When CrTiCN [Cm] (under biaxial strain of +1.2% in the (001) plane) is calculated with SCAN, the magnetic moment is 0.00 μB/atom.

We ran DFT (PBE) on Nb5Ni4P4 [I4/m] and found that its magnetic moment is 0.00 μB/atom.

When FeGaO3 (orthorhombic Pc2_1n, Pna21) is measured, the saturation moment per atom is 0.09 μB (ceramic, 5 K, vibrating sample magnetometry). When FeGaO3 [R32] is calculated with DFT (PBE) (remark: not the ground state), the magnetic moment is 0.99 μB/atom.

We ran DFT (PBEsol) on Co5Pd [Cm] (ferromagnetic order) and found that its magnetic moment is 1.44 μB/atom.

We ran HSE06 hybrid DFT on FeSbO4 [Cmmm] and found that its magnetic moment is 0.00 μB/atom.

When PtNi5 [Cmmm] (under uniaxial strain of +1% in the [001] direction) is calculated with BLYP, the magnetic moment is 0.60 μB/atom.

When Fe5CdO8 [I-4m2] is calculated with r2SCAN meta-GGA, the magnetic moment is 0.30 μB/atom.

We ran vdW-DF-cx on MnFeCo2Ni4 [Pmm2] and found that its magnetic moment is 1.34 μB/atom.

When LiMn5O8 [R3m] is calculated with PBE+U, the magnetic moment is 1.43 μB/atom.

We ran rev-vdW-DF2 on Ru3HgC [Pm-3m] (-3% [110] uniaxial strain, lateral dimensions fixed) (remark: doubtful) and found that its magnetic moment is 0.00 μB/atom.

In the lab, Cu2MnSn (Fm-3m) shows a saturation moment per atom of 1.02 μB. We ran DFT (PBEsol) on Cu2MnSn [Cmcm] and found that its magnetic moment is 0.81 μB/atom.

We ran DFT-LDA on VCl2 [C2/m] ([010]–[001] shear strain: +4.5%) and found that its magnetic moment is 0.00 μB/atom.

We ran r²SCAN+rVV10 on Cs2IrCl6 [Fm-3m] and found that its magnetic moment is 0.11 μB/atom.

When Cs2MnTe2 [Ibam] (-4.5% uniaxial strain along [010]) is calculated with DFT-LDA, the magnetic moment is 1.00 μB/atom.

We ran revTPSS on CrNbO4 [I-4m2] (under biaxial strain of +3% in the (001) plane) and found that its magnetic moment is 0.50 μB/atom.

We ran PBE+U on AlW2VO8 [P2/c] and found that its magnetic moment is 0.00 μB/atom.

We ran HSEsol on Sr2FeNbO6 [P4/mmm] and found that its magnetic moment is 0.50 μB/atom.

When SrLaNi3O7 [Cm] is calculated with r2SCAN meta-GGA, the magnetic moment is 0.00 μB/atom.

In the lab, unstrained NaCrSe2 (R-3m) shows a saturation moment per atom of 0.75 μB (single crystal, in a saturating field, 2 K, SQUID magnetometry). We ran r2SCAN meta-GGA on NaCrSe2 [R-3m] (+2% biaxial strain in the (0001) plane) and found that its magnetic moment is 0.75 μB/atom.

We ran AM05 on Cu3O4 [Fd-3m] (in the Co3O4 lattice) and found that its magnetic moment is 0.00 μB/atom.

When V3Mn3Pb2 [Pm] (in the V3Mn3Sn2 lattice) is calculated with DFT (PBE) (remark: doubtful), the magnetic moment is 0.45 μB/atom.

We ran DFT (PBEsol) on an atomically thin sheet of NdLaTe6 and found that its magnetic moment is 0.38 μB/atom.

When EuAuIn4 [Cmcm] is calculated with PBE+U, the magnetic moment is 1.18 μB/atom.

We ran PBE+U on BaFe2C2O7 [Cmcm] and found that its magnetic moment is 0.00 μB/atom.

We ran vdW-DF2 on MnBi2Se4 [R-3m] and found that its magnetic moment is 0.71 μB/atom.

When Mn2PI [P3m1] is calculated with revTPSS, the magnetic moment is 0.00 μB/atom.

When PdCoNi6 [R-3m] (at 20 GPa) is calculated with r2SCAN meta-GGA, the magnetic moment is 0.74 μB/atom.

We ran DFT (PBE) on MnPdCuGe [I41/amd] and found that its magnetic moment is 0.71 μB/atom.

When NaY2FeO6 [R-3] (under uniaxial strain of +1.5% in the [0001] direction) is calculated with HSE06 hybrid DFT, the magnetic moment is 0.30 μB/atom.

When Cs2MnNiI6 [P-3m1] (-3.6% [1-100] uniaxial strain, lateral dimensions fixed) is calculated with DFT (PBE), the magnetic moment is 0.30 μB/atom.

We ran LAK on Pb2TiNbO6 [P4/mmm] (remark: doubtful) and found that its magnetic moment is 0.09 μB/atom.

When CrTe1.6 (alloy, C2/m) is measured, the saturation moment per atom is 0.9231 μB (saturation magnetization). We ran HSE06 hybrid DFT on Cr5Te8 [P-3m1] and found that its magnetic moment is 1.13 μB/atom.